HSE03 gives SrMg2CdH8 (P-3m1) a calculated band gap of 2.55 eV.

r2SCAN meta-GGA gives InVC2 (P3m1, No. 156) (ε_[0001] = -2%, uniaxial) a calculated band gap of 0.00 eV.

DFT-LDA predicts that Zr3C2 (P6_3/mmc, No. 194) (at a pressure of 2 GPa) has a density of states within about 0.2 eV of the Fermi level of 0.212 states/eV per atom.

DFT (PBEsol) gives ordered Hf0.5Ti0.5N (P4/mmm, No. 123) a density of 10.11 g/cm³, a mean distance to the nearest neighbour of 2.183 Å, a lattice constant a of 3.094 Å, a lattice constant c of 4.366 Å and a mean distance from the Hf site to its 6 nearest neighbours of 2.186 Å.

DFT (PBEsol) gives thallium tantalum selenide (I-43m, No. 217) a volume of 29.8 Å³ per atom.

PET-OMat-S (machine-learned potential) predicts that ZrGeSi (F222, No. 22) has a formation energy of -0.55 eV per atom.

HSE06@PBE gives 2H-silicon carbide (ε_[1-100] = +2.4%, uniaxial) a calculated smallest direct gap of 4.863 eV. As measured, unstrained SiC (3C, F-43m) has a smallest direct gap of 5.8 eV (X5v-X1c critical point transition, assigned with band calculation, reflectivity).

PBE+D3(BJ) predicts that MoReSSe3 (P3m1) (at 4 GPa) has a density of states within about 0.2 eV of the Fermi level of 0.482 states/eV per atom.

WC predicts that PbGeCl4 (R-3m, No. 166) has a volume of 25.1 Å³ per atom.

PET-OMat-S+D3(BJ) (machine-learned potential) predicts that ordered In0.5Ga0.5Se0.5Te0.5 (R3m, No. 160) ((0001) plane strained biaxially by +1.2%) has an energy relative to the unstrained cell of 2.201 meV/atom and a mean in-plane stress, positive in tension of 0.960 GPa.

PBE+U gives NaNiMo2O8 (P2/c) a lattice constant a of 9.841 Å, a lattice constant b of 5.767 Å, a lattice constant c of 5.042 Å and a β of the conventional cell of 90.50 °.

Stillinger-Weber (force field) predicts that ordered Cd0.5Zn0.5S0.5Se0.5 (P3m1, No. 156) (ε_[0001] = -0.8%, uniaxial) has a lowest optical phonon at the zone centre (negative if imaginary) of 93.86 cm⁻¹.

DFT (PBEsol) predicts that HfTiC2 (P4/mmm) has a volume of 11.2 Å³ per atom.

PBE+U gives Ni2Te2O9 (Fdd2) a volume of 12.8 Å³ per atom.

rSCAN predicts that a freestanding sheet of germanium(II) oxide has an electron affinity of 3.33 eV.

revPBE predicts that HfN (F-43m) (remark: doubtful: it includes the strain energy of another functional's geometry) has an energy relative to the rocksalt structure of 206.1 meV/atom.

DFT (PBEsol) gives copper cobalt tin selenide (C2, No. 5) ((001) plane strained biaxially by +1%) a calculated band gap of 0.00 eV.

EAM (force field) predicts that Cu3Au5 (I4/mmm) (-1.6% uniaxial strain along [110]) has a volume of 14.6 Å³ per atom.

DFT (PBE) predicts that ordered Zr0.5Ti0.5Se2 (P4/mmm, No. 123) has a density of states within about 0.2 eV of the Fermi level of 0.720 states/eV per atom, a spin polarisation near the Fermi level of 71.23 % and a largest spin moment on one atom of 0.508 μB.

PET-MAD-S 1.6 (machine-learned potential) gives iridium a longitudinal speed of sound in a polycrystal of 4.797 km/s, a transverse speed of sound in a polycrystal of 2.845 km/s and an elastic Debye temperature of 386.6 K. In experiments on Ir (Fm-3m), the longitudinal speed of sound is 5.32 km/s (polycrystal), the transverse speed of sound is 3050 m/s (fcc) and the Debye temperature is 425 K (fcc, 0 K).

DFT (PBE) gives GdN (Fm-3m) (-0.5% biaxial strain in the (110) plane) a calculated band gap of 0.00 eV. When GdN (Fm-3m) is measured, the band gap is 0.95 eV (film, 95 nm, optical absorption).

PET-OMat-S (machine-learned potential) gives cubic perovskite cesium cadmium fluoride (Pm-3m, No. 221) a volume of 19.0 Å³ per atom.

PBE+U predicts that AgCrGeO4 (P6_222, No. 180) has a volume of 15.2 Å³ per atom.

DFT-LDA predicts that AlB4P5 (Fmm2, No. 42) (remark: doubtful: it includes the strain energy of another functional's geometry) has a formation energy of 0.41 eV per atom.

HSE06@PBE gives barium tungstate (Cmcm, No. 63) a calculated smallest direct gap of 3.824 eV.

PET-OMat-S+D3(BJ) (machine-learned potential) predicts that Y2AlVO7 (Cm, No. 8) has a bulk modulus of 117 GPa.

DFT-LDA gives Au2SrSnO4 (P-3m1, No. 164) ((10-10) plane strained biaxially by +1.2%) a lattice constant c of 12.33 Å, a density of 8.310 g/cm³, a mean distance to the nearest neighbour of 2.044 Å, a shortest distance from Sr to its first shell of neighbours of 2.410 Å, a longest distance from Sr to its first shell of neighbours of 2.414 Å and a strain normal to the (10-10) plane of -1.735 %.

DFT (PBE) predicts that hexagonal lithium peroxide (P6_3/mmc, No. 194) has a volume of 8.3 Å³ per atom. Measurements on it find a volume of 8.37 Å³/atom (diffraction).

DFT (PBE) gives alpha-pearl ash (P6_3/mmc, No. 194) (ε_[0001] = -1.5%, uniaxial) (remark: without LO-TO splitting) a highest zone-center phonon of 1373 cm⁻¹.

HSE06@PBE predicts that PbCdSSe (P3m1) (-1% uniaxial strain along [11-20]) has a calculated smallest direct gap of 1.371 eV.

SevenNet-l3i5 (machine-learned potential) predicts that ordered Ca0.5Sr0.5PbO3 (P4/mmm, No. 123) has a volume of 15.6 Å³ per atom.

MACE-MPA-0 (machine-learned potential) gives manganese dioxide (Pnnm, No. 58) a volume of 9.8 Å³ per atom. In the lab, MnO2 (P42/mnm) shows a volume of 9.25 Å³/atom (diffraction).